{"formula": "dihafnium sulfide (Hf2S)", "sg": "P6_3/mmc, hexagonal", "case": "under biaxial strain of +1.5% in the (0001) plane, other dimensions fixed", "xc": "MS-B86bl", "electronic density of states near the Fermi level (within about 0.2 eV) [states/eV per atom]": 0.427, "strain energy per atom [meV atom⁻¹]": 7.310, "average in-plane stress (tensile positive) [GPa]": 4.177}
{"formula": "MoAl", "sg": "Fd-3m", "xc": "r2SCAN", "calculated density [g/cm³]": 6.852, "mean NN distance [Å]": 2.685, "lattice parameter a [Å]": 6.200, "average of the 8 shortest interatomic distances from the Mo site [Å]": 2.685}
{"formula": "CuLuS2", "sg": "R-3m, rhombohedral", "xc": "LDA", "remark": "doubtful: it includes the strain energy of another functional's geometry", "formation enthalpy [eV/atom]": -1.32}
{"formula": "magnesium orthostannate (Mg2SnO4)", "sg": "C2/m, monoclinic", "xc": "N12", "calculated electronic band gap [eV]": 2.83}
{"formula": "CaAgGeSi2", "sg": "I4mm", "xc": "PBEsol", "formation enthalpy [eV/atom]": -0.20}
{"formula": "LiCu3TiTe4", "sg": "P-43m, cubic", "case": "under biaxial strain of +3% in the (111) plane", "xc": "HSE06", "volume per atom [Å^3/atom]": 26.3}
{"formula": "In4AlP5", "sg": "Imm2, orthorhombic", "xc": "PET-OMAD-S (machine-learned potential)", "volume per atom [Å^3/atom]": 24.3}
{"formula": "NiCuAg3", "sg": "Cm", "case": "at 16 GPa", "xc": "r2SCAN+rVV10", "electronic density of states near the Fermi level (within about 0.2 eV) [states/eV per atom]": 0.368}
{"formula": "LaGdCo6B4", "sg": "P6/mmm, hexagonal", "xc": "HSE06", "remark": "doubtful", "formation enthalpy [eV/atom]": -0.21}
{"formula": "AgCu2AuSn2", "sg": "I4mm, tetragonal", "xc": "PET-OMat-S (machine-learned potential)", "lowest q = 0 optical phonon frequency ν_opt (minus sign if imaginary) [cm⁻¹]": 49.48}
{"formula": "rock-salt titanium monocarbide", "xc": "LDA", "volume per atom [Å^3/atom]": 9.6, "experimental value": "volume 10.13 Å³/atom (diffraction)"}
{"formula": "AgCu", "sg": "P6_3/mmc, hexagonal", "case": "keeping the SnCu lattice", "xc": "PET-OMat-S (machine-learned potential)", "lowest q = 0 optical phonon frequency ν_opt (minus sign if imaginary) [cm⁻¹]": 53.78}
{"formula": "CsRb2KAu2Bi2", "sg": "Pm, monoclinic", "xc": "r2SCAN", "highest zone-center phonon frequency of the computed cell [cm⁻¹]": 148.6, "energy of mixing ΔE_mix (reference states: CsK3Au2Bi2 and CsRb3Au2Bi2, both in space group Pm) [meV atom⁻¹]": -0.976}
{"formula": "V2Fe", "sg": "C2/c, monoclinic", "case": "keeping the Mn2Fe lattice", "xc": "PBEsol+SOC", "calculated electronic band gap [eV]": 0.00}
{"formula": "CdHg3Te4", "sg": "R3m, rhombohedral", "case": "pressure: 0.5 GPa", "xc": "HSE06", "calculated electronic band gap [eV]": 0.24}
{"formula": "Al3BN4", "sg": "P-43m, cubic", "case": "pressure: 6 GPa", "xc": "r2SCAN+D4", "lowest q = 0 optical phonon frequency ν_opt (minus sign if imaginary) [cm⁻¹]": 352.1, "relative permittivity εr (electronic contribution, averaged over directions)": 4.443, "long-wavelength refractive index n∞ averaged over polarisation directions": 2.108, "linear birefringence (e-ray index minus o-ray index)": 0.000}